First-principles data

As measured, SiO2 (P42/mnm) has an optical gap of 8.75 eV (single crystal, 290 K, optical absorption threshold). Calculations on high tridymite (silicon dioxide) with HSE06 yield a theoretical smallest direct gap of 7.093 eV. With PBE, we obtain for TiTaNb3Ru5 in Pm a lattice constant a of 6.938 Å, a lattice constant b of 3.098 Å, a lattice constant c of 7.321 Å, a density of 10.71 g/cm³, a mean distance to the nearest neighbour of 2.647 Å and a β of the conventional cell of 93.83 °. With WC, we obtain for Ta3W2C5 in R-3m (at 4 GPa) (remark: doubtful) a density of states within about 0.2 eV of the Fermi level of 0.323 states/eV per atom. Calculations on tetragonal ordered Sn0.5Ge0.5Se2 in I-4 with WC (remark: doubtful: it relaxed to a cell whose proportions differ from the given one's by over 8%) yield a hole mass (harmonic mean over directions) of 0.326 m_e. Calculations on rhombohedral Li2O6WZr in R3 with PET-OMat-S (machine-learned potential) yield a bulk modulus of 123 GPa. Experiment gives unstrained Si (Fd-3m) a smallest direct gap of 3.5 eV (single crystal, approximate). Calculations on monoclinic silicon (Si) in C2/m (ε_biax = +1.6% in the (001) plane, all other strains zero) with r²SCAN yield a theoretical smallest direct gap of 0.615 eV. When HfO2 (monoclinic, P21/c) is measured, the smallest direct gap is 5.61 eV (powder, 300 K, diffuse reflectance). With HSE03, we obtain for t-hafnia a theoretical smallest direct gap of 6.150 eV. Measurements on SiC (F-43m) find a smallest direct gap of 6.0 eV (3C, 298 K). Calculations on beta-silicon carbide with GW (G0W0 from PBE) yield a theoretical smallest direct gap of 5.612 eV. Calculations on cubic LiZn in Pm-3m with PBEsol yield a lattice constant a of 3.031 Å, a density of 4.314 g/cm³ and a mean distance to the nearest neighbour of 2.625 Å. Calculations on orthorhombic O4SnTi3 in Imm2 with vdW-DF-cx (remark: doubtful: it includes the strain energy of another functional's geometry) yield a formation energy of -2.3 eV/atom. With revPBE, we obtain for tetragonal hafnium germanate (HfGeO4) in P-4m2 (at the lattice parameters of HfZrO4) a theoretical smallest direct gap of 0.250 eV. With PET-OMAD-S+D3(BJ) (machine-learned potential), we obtain for trigonal ordered AlP0.5Sb0.5 in P3m1 (-1.5% strain along the [11-20] axis, no transverse cell relaxation) a lowest optical phonon at the zone centre (negative if imaginary) of 57.95 cm⁻¹. Calculations on Sc3B5N8 in P3m1 (on the lattice of Al3B5N8) with r2SCAN+D3(BJ) yield a mean distance to the nearest neighbour of 1.739 Å and a mean distance from the Sc site to its first shell of neighbours of 2.091 Å. Calculations on trigonal ordered Cs0.5Rb0.5Cl in P-3m1 (ε_biax = +3% in the (0001) plane, all other strains zero) with PBEsol (remark: without LO-TO splitting) yield a highest zone-center phonon frequency of 131 cm-1. Calculations on rhombohedral BiCl6Li in R-3 with PET-OMat-S (machine-learned potential) yield a volume of 27 Å³/atom. Calculations on rhombohedral HfN5V2Zr2 in R-3m (+1.5% biaxial strain parallel to (11-20)) with PET-MAD-S 1.6 (machine-learned potential) yield an energy relative to the unstrained cell of 6.625 meV/atom and a mean in-plane stress, positive in tension of 6.466 GPa.